First-principles data

With DFT (PBEsol), we obtain for Cr2Hf3N5 (R-3m) a theoretical density of 11.63 g cm⁻³, an average nearest-neighbor distance ⟨dNN⟩ of 2.141 angstrom, an a-axis length of 3.130 angstrom, a lattice parameter c of 35.80 angstrom and a mean distance d_avg of the 6 nearest atoms from the Cr site of 2.102 angstrom.
Calculations on Ta2Si3C5 (R3m) with DFT (PBEsol) yield a theoretical density of 7.141 g cm⁻³, an average nearest-neighbor distance ⟨dNN⟩ of 1.948 angstrom, an a-axis length of 3.173 angstrom, a lattice parameter c of 40.49 angstrom and a mean distance d_avg of the 4 nearest atoms from the Ta site of 2.059 angstrom.
Calculations on HgMn2Te3 (I-4m2) (spins alternating (110) planes) with DFT (PBEsol) yield a theoretical density of 6.260 g cm⁻³ and an average nearest-neighbor distance ⟨dNN⟩ of 2.684 angstrom.
With DFT (PBEsol), we obtain for GaFe2Sb (Pmn21) a theoretical density of 8.564 g cm⁻³, an average nearest-neighbor distance ⟨dNN⟩ of 2.465 angstrom, an a-axis length of 3.987 angstrom, a unit cell dimension b of 5.784 angstrom, a lattice parameter c of 5.099 angstrom and a mean distance d_avg of the 10 nearest atoms from the Fe site of 2.615 angstrom.
Calculations on HfS2 (Fm-3m) with DFT (PBEsol) yield a theoretical density of 6.946 g cm⁻³, an average nearest-neighbor distance ⟨dNN⟩ of 2.661 angstrom, an a-axis length of 6.145 angstrom and a mean distance d_avg of the 4 nearest atoms from the S site of 2.661 angstrom. When HfS2 (P-3m1) is measured, the density is 6.03 g/cm³.
With DFT (PBEsol), we obtain for cubic perovskite SrCsF3 a theoretical density of 4.340 g cm⁻³, an average nearest-neighbor distance ⟨dNN⟩ of 2.564 angstrom, an a-axis length of 4.735 angstrom and a mean distance d_avg of the 6 nearest atoms from the Sr site of 2.368 angstrom. Measurements on SrCsF3 (Pm-3m) find a = 4.75 Å.
Calculations on Al6PAs5 (Cm) with DFT (r2SCAN) yield a theoretical density of 3.494 g cm⁻³, an average nearest-neighbor distance ⟨dNN⟩ of 2.430 angstrom, an a-axis length of 17.38 angstrom, a unit cell dimension b of 3.993 angstrom, a lattice parameter c of 7.986 angstrom and a lattice parameter β (conventional cell) of 103.3 °.
With DFT (PBEsol), we obtain for PdNa2C2 (P-3m1) a theoretical density of 3.265 g cm⁻³, an average nearest-neighbor distance ⟨dNN⟩ of 1.952 angstrom, an a-axis length of 4.459 angstrom, a lattice parameter c of 5.211 angstrom and a mean distance d_avg of the 12 nearest atoms from the Na site of 3.041 angstrom. Measurements on it find a = 4.464 Å (powder diffraction).